At the HSE06@PBE level, a 2D sheet of monoclinic gallium telluride (1 layer) (remark: doubtful: the k-mesh, or the interpolation on it, may be too coarse) shows a calculated electronic band gap of 1.77 eV. When GaTe (C2/m) is measured, the band gap is 1.67 eV (nanostructure, 4 layers, room-temperature photoluminescence peak).

According to revPBE, the (110) surface of pyrite-type NiS2 (Pa-3) (5.9 Å film) has a calculated electronic band gap of 0.00 eV. Experiment gives bulk NiS2 (vaesite, Pa-3) a band gap of 0.3 eV (300 K, approximate value).

At the DFT (PBEsol) level, NiCu5 (P2/m) shows a calculated electronic band gap of 0.00 eV.

According to PBE+D3(BJ), a 2D sheet of Bi4S3Te3 (C2/m) (2 layers) (remark: doubtful: the gap is so narrow that the bands may be crossed or inverted) has a calculated electronic band gap of 0.14 eV. In the lab, bulk Bi2Te1.5S1.5 (alloy, R-3m) shows a band gap of 0.2 eV (ARPES at 10-80 K).

According to DFT (PBEsol), Ag2Cu3Al5(010) surface (C2/m) (6.2 Å film) has a calculated electronic band gap of 0.00 eV.

According to HSE06@PBE, the (10-10) surface of wurtzite GaP (P63mc) (13.3 Å film) has a calculated electronic band gap of 2.02 eV. In experiments on GaP (P63mc), the band gap is 2.19 eV (nanostructure, film, 10 K, photoluminescence excitation).

At the DFT (PBE) level, vacancy-ordered double perovskite cesium tellurium chloride(111) surface (Fm-3m) (12.1 Å film) shows a calculated electronic band gap of 2.70 eV. In the lab, bulk Cs2TeCl6 (Fm-3m) shows an optical gap of 3.15 eV (powder, 300 K, UV-vis absorption).

At the DFT (PBE) level, Cd2TeS (P-4m2) shows a calculated electronic band gap of 0.60 eV.

At the r2SCAN+D3(BJ)-ATM level, hafnium titanate(001) surface (P2/c) (10.2 Å film) shows a calculated electronic band gap of 3.19 eV. As measured, HfTiO4 (orthorhombic, Pbcn) has an optical gap of 3.42 eV (film, annealed, indirect allowed transition, XPS Hf:Ti 0.38:0.62, optical absorption).

At the HSE06@PBE level, Cd3HgS2Se2 (Cm) shows a calculated electronic band gap of 1.08 eV.

At the DFT (PBE) level, a film with its surfaces parallel to the (11-20) planes of titanium (about 9 Å thick) shows a calculated electronic band gap of 0.00 eV.

According to HSE06 hybrid DFT, CdCl2 (R-3m) has a calculated electronic band gap of 4.64 eV. In experiments on it, the band gap is 6.4 eV (single crystal, near-normal-incidence reflectance).

At the DFT (PBEsol) level, Hg3Zn2CdS3Se3(10-10) surface (P31m) (18.5 Å film) shows a calculated electronic band gap of 0.68 eV.

According to HSE06@PBE, a film with its surfaces parallel to the (110) planes of sodium iodide (about 11 Å thick, with Rb for the outermost Na) has a calculated electronic band gap of 4.01 eV.

At the DFT (PBE) level, cotunnite-type calcium hydride(010) surface (7.1 Å film) shows a calculated electronic band gap of 3.16 eV.

At the PW91 level, L12 CuNi3 shows a calculated electronic band gap of 0.00 eV.